Calculated properties

BaMg2Bi2 (P-3m1)
functional: PET-OMat-S (machine-learned potential)
V/N: 35.2 Å³ per atom
experiment: volume 33.63 Å³/atom (diffraction)

OsSb2 (Pnnm), +1% uniaxial strain along [100]
functional: PBEsol
V/N: 21.4 Å³ per atom
experiment: unstrained OsSb2 (Pnnm): volume 21.24 Å³/atom (298 K, diffraction)

TiSi$_{2}$O$_{6}$ (C2)
functional: PBEsol
V/N: 14.7 Å³ per atom

NiCo$_{2}$RuSi$_{8}$ (Cmmm)
functional: CHGNet 0.3.0 (machine-learned potential)
remark: doubtful: it relaxed to a cell whose proportions differ from the given one's by over 8%
V/N: 13.6 Å³ per atom

ordered Hg$_{0.4}$Zn$_{0.6}$O (R3m)
functional: PBE
V/N: 14.5 Å³ per atom

ordered Hf$_{0.5}$Zr$_{0.5}$Se$_{1.5}$Te$_{0.5}$ (P3m1)
functional: rev-vdW-DF2
V/N: 26.2 Å³ per atom

wurtzite GaN (P63mc), +2% biaxial strain in the (0001) plane
functional: GFN1-xTB (tight binding)
V/N: 13.4 Å³ per atom
experiment: unstrained GaN (P63mc): volume 11.52 Å³/atom (diffraction)

ordered MgS$_{0.5}$Se$_{0.5}$ (P$\bar{4}$m2), +1% isotropic strain within the (001) plane
functional: MACE-MPA-0+D3(BJ) (machine-learned potential)
V/N: 24.5 Å³ per atom